Calculated properties

## Ru₂CoNi (P6̄m2)
SCAN results
density of states within about 0.2 eV of the Fermi energy: 0.921 states/eV per atom
average vF: 3.696 10⁵ m/s
spin polarisation of the electronic states near the Fermi level: 16.68 %
highest spin moment of any atom: 1.565 Bohr magnetons

## RuVO₄ (Cmmm), +0.5% isotropic strain within the (001) plane
LDA results
density of states within about 0.2 eV of the Fermi energy: 0.570 states/eV per atom

## CoC2N2S2, sheet, +2% biaxial strain in its plane
PBE results
work function Φ: 4.6 eV

## Ga₄AlP₅ (I4̄)
HSE06@PBE results
theoretical Eg (direct): 2.871 eV

## MnAuSb (P4/nmm)
r²SCAN results
density of states within about 0.4 eV of the Fermi energy: 0.385 states/eV per atom
highest spin moment of any atom: 3.528 Bohr magnetons
lab value: MnAuSb (F-43m): ordered moment = 4.2 μB (for Mn)

## zinc-blende AlSb, +1.6% isotropic strain within the (001) plane
GW (G0W0@PBE) results
theoretical band gap: 1.5 eV
lab value: unstrained AlSb (F-43m): band gap = 1.6 eV

## B20 PtAl (P2₁3)
TPSS results
theoretical band gap: 0.0 eV
lab value: band gap = 0 eV (a metal, no gap)

## ZrSiC₂ (P6₃mc)
MACE-MPA-0 (machine-learned potential) results
isotropic shear modulus μ (Hill approximation): 34.41 GPa
Hill-averaged Young's modulus: 95.74 GPa
single-crystal elastic constant C11: 202.7 GPa
single-crystal elastic constant C12: 119.8 GPa
single-crystal elastic constant C13: 113.5 GPa
single-crystal elastic constant C33: 221.2 GPa

## alpha-GaN, +1.2% isotropic strain within the (0001) plane
HSE06@PBE results
theoretical band gap: 2.8 eV
lab value: unstrained GaN (P63mc): band gap = 3.44 eV (direct)

## Mo₂Se₃Te (P3̄m1), P3̄m1 site ordering, fraction of unlike pairs = 24%
PBE+D3(BJ) results
theoretical band gap: 0.3 eV
lab value: Mo2Se3Te (alloy, P63/mmc): optical gap = 1.42 eV (1 layer, photoluminescence peak)

## rutile HfO₂
LDA results
V/N: 12 Å³/atom
lab value: HfO2 (P21/c): volume = 11.53 Å³/atom (diffraction)

## Au₃Sn (Pm3̄m)
revPBE results
density of states within about 0.2 eV of the Fermi energy: 0.358 states/eV per atom

## NaAgCl₂ (P3m1)
PW91 results
remark: doubtful: it includes the strain energy of another functional's geometry
ΔEf: -1.2 eV per atom

## Rb₂Mg₂SbBi (P4mm), under uniaxial strain of -2% in the [001] direction
HSE06@PBE results
theoretical Eg (direct): 1.349 eV

## TaVO₅ (P2₁/m)
PBEsol results
hole effective mass mh* harmonically averaged over directions: 2.462 m0

## Mo2ReS3Se3, sheet, -1.5% biaxial strain in its plane
r²SCAN results
remark: doubtful: the average over energy may be far from the value at the Fermi level itself, and can even change the other way
density of states within about 0.2 eV of the Fermi energy: 0.654 states/eV per atom

## Sb7GaAs8 (Pm)
LDA results
V/N: 24 Å³/atom

## LiPbV₂F₉ (C2/c)
PBE+U results
cell length a: 6.795 Å
lattice parameter b: 13.95 Å
c-axis lattice parameter: 7.685 Å
β (conventional cell): 90.30 degrees

## B2 ZrRu (Pm3̄m), pressure: 20 GPa
revPBE results
V/N: 16 Å³/atom
lab value: ZrRu (Pm-3m) at ambient pressure: volume = 17.21 Å³/atom (diffraction)

## L11 PtCu, under uniaxial strain of -1% in the [0001] direction
LDA results
theoretical band gap: 0.0 eV

## ZrMo5N6 (C2/m), -0.8% biaxial strain in the (001) plane
r²SCAN results
d_max from N to its first coordination shell: 2.272 Å
lattice strain Δd/d0 of the (001) planes: 0.458 %

## MoS₂, ultrathin sheet, biaxial in-plane strain ε = -1.2%
PBE results
ionization potential (IP): 5.9 eV

## YTaO₄ (P4̄m2), pressure: 6 GPa
mBJ results
theoretical band gap: 3.8 eV
lab value: YTaO4 (phase not stated) at ambient pressure: optical gap = 5.0 eV (luminescence excitation spectrum)

## Ge₃Si₃N₈ (C2), (001) biaxial strain, ε∥ = +3%, ε⊥ = 0
PBEsol results
electron effective mass m*: 0.31 m0

## Li3Ag3Sn2 (Pmm2)
SevenNet-0 (machine-learned potential) results
minimum optical phonon frequency ω_min at the Γ point (imaginary modes negative): 45.99 cm^-1

## Ga4Cl7 (R-3m), at 4 GPa
HSE06@PBE results
theoretical band gap: 3.8 eV

## NiAs-type FeSe
LDA results
magnetic moment per atom: 0.0 Bohr magnetons per atom

## HgCdTe₂ (R3m)
PBEsol results
single-crystal elastic constant C44: 12.15 GPa
Poisson's ratio (Hill): 0.348
longitudinal sound velocity vl (polycrystalline): 2.964 km s⁻¹
transverse acoustic velocity vT in polycrystalline form: 1.430 km s⁻¹
Debye temperature from elastic constants: 147.2 K

## ErAs (Fm3̄m)
MS2 results
theoretical band gap: 0.0 eV

## TiCr₂Si₆ (C222)
WC results
theoretical band gap: 0.0 eV

## Mg₂SnO₃ (P3̄m1)
LDA results
hole effective mass mh* harmonically averaged over directions: 1.066 m0

## Y₂CoAgBi₂ (R3m), -2% isotropic strain within the (0001) plane
PBEsol results
remark: doubtful: the gap is so narrow that the bands may be crossed or inverted
theoretical band gap: 0.1 eV